Simulation summary

## Ti₄Pd₂Si₃Ge [Amm2]
DFT (r2SCAN) results
V/N: 15.0 Å³/atom

## Ag2CuAsSe4 [C2]
DFT-PBEsol results
V/N: 23.7 Å³/atom

## Sr₂SiF₈ [C2/m]
DFT-PBEsol results
V/N: 14.1 Å³/atom

## HfNiRu₅Zn [Amm2]
DFT (r2SCAN) results
V/N: 14.0 Å³/atom

## VGa2Al8 [P-1]
PET-OMAD-S (machine-learned potential) results
V/N: 15.7 Å³/atom

## TiVRuSi₂ [Pmc2₁]
PET-OMat-S (machine-learned potential) results
V/N: 14.1 Å³/atom

## ScZrRuGa [P4mm]
DFT (r2SCAN) results
V/N: 17.8 Å³/atom

## VFe₅S₈ [Pm]
DFT (r2SCAN) results
V/N: 15.5 Å³/atom

## Pt₂CuAl [Pmmm]
DFT (r2SCAN) results
V/N: 13.8 Å³/atom

## LaPdGe₂Si [I4mm]
PET-OMAD-S (machine-learned potential) results
V/N: 19.0 Å³/atom

## RbNaZnS₂ [C2/c]
DFT (r2SCAN) results
V/N: 25.4 Å³/atom

## Hf₄AuGeC₂ [Amm2]
DFT-PBEsol results
V/N: 15.8 Å³/atom

## Sr₈Ag [I4/mmm]
DFT (r2SCAN) results
V/N: 49.4 Å³/atom

## MgZrTiO₅ [C2/m]
rigid-ion Morse (force field) results
V/N: 12.8 Å³/atom

## InAlSe₂ [C2/c]
DFT (r2SCAN) results
V/N: 27.4 Å³/atom

## MgNiO3 [Pnma]
SevenNet-0 (machine-learned potential) results
V/N: 9.4 Å³/atom

## Cu₃AgHf₂P₄ [Cm]
DFT-PBEsol results
V/N: 15.6 Å³/atom

## Fe₅W₃B₈ [C2]
DFT (r2SCAN) results
V/N: 9.1 Å³/atom

## Ag6CdHg2Sn3S6Se6 [P1]
DFT (r2SCAN) results
V/N: 26.3 Å³/atom

## UV₂O₆ [P3̄1m]
PET-OMat-S (machine-learned potential) results
V/N: 11.9 Å³/atom

## B4AlSb3As2 [Imm2]
DFT (r2SCAN) results
V/N: 18.1 Å³/atom

## indium monobismuthide [P2/m]
DFT-PBEsol results
V/N: 28.5 Å³/atom
experiment: InBi (P4/nmm): volume = 29.88 Å³/atom (diffraction)

## BaOsF₆ [R3̄m]
hybrid DFT (HSE06) results
V/N: 15.1 Å³/atom

## ZrHf2S [Cmcm]
HSE12 results
V/N: 19.0 Å³/atom